When ScGaBr6 (Fm-3m) (on the lattice of YGaBr6) is calculated with LAK, the calculated band gap is 0.8 eV.
When Ba₂Zn₂Ge (C2/c, no. 15) is calculated with DFT-PBEsol, the calculated band gap is 0.0 eV.
We ran DFT-HSE06 on Cu₂SnTe₃ (Imm2, no. 44) (+0.5% equibiaxial strain in (010)) (remark: doubtful) and found that its calculated band gap is 0.3 eV.
We ran SOGGA on Ag₅PO₄F₂ (Amm2, no. 38) (+3% strain along the [100] axis, no transverse cell relaxation) and found that its calculated band gap is 0.0 eV.
We ran DFT-HSE06 on MoW (P4/nmm) and found that its calculated band gap is 0.0 eV.
We ran PBEsol+DMFT on Mn₃N₂ (I4/mmm, no. 139) (-3% [001] uniaxial strain) (remark: not the ground state) and found that its calculated band gap is 0.0 eV.
When BeZnSeTe (Pmm2, no. 25) (-1% equibiaxial strain in (010)) is calculated with DD-r2SCANH+SOC, the calculated band gap is 2.5 eV.
We ran DFT-HSE06 on monoclinic Cu₂SiS₃ (+1.8% [100]/[010] shear strain) and found that its calculated band gap is 2.5 eV. Experimentally, unstrained Cu2SiS3 (Cc) has a band gap of 2.56 eV (powder).
We ran HSE12s on A15 Nb3Pt (Pm-3n) (-1% biaxial strain in the (110) plane) and found that its calculated band gap is 0.0 eV. In the lab, unstrained Nb3Pt (A15, Pm-3n) shows a band gap of 0 eV (a metal, no gap).
We ran DFT-r2SCAN on AlCuF₆ (R-3, no. 148) and found that its calculated band gap is 1.9 eV.
When Ni₈Li (I4/mmm, no. 139) is calculated with DFT-PBEsol, the calculated band gap is 0.0 eV.
When Sr₂LuBiO₆ (C2/m, no. 12) (+1.6% equibiaxial strain in (010)) is calculated with RS-DDH, the calculated band gap is 3.9 eV.
When SrLa₂SnO₆ (R3, no. 146) (+2% equibiaxial strain in (0001)) is calculated with QSGW, the calculated band gap is 6.1 eV.
When Co₂NiIr₂Al₅ (P1, no. 1) (ordered P1 structure) is calculated with HSEsol, the calculated band gap is 0.0 eV.
When La₆As₂SbBi₃ (C2/m, no. 12) (-1% equibiaxial strain in (010)) is calculated with optB88-vdW, the calculated band gap is 0.0 eV.
We ran DFT-HSE06 on Zn3Sn2Se2Te3 (C2/m) and found that its calculated band gap is 0.0 eV.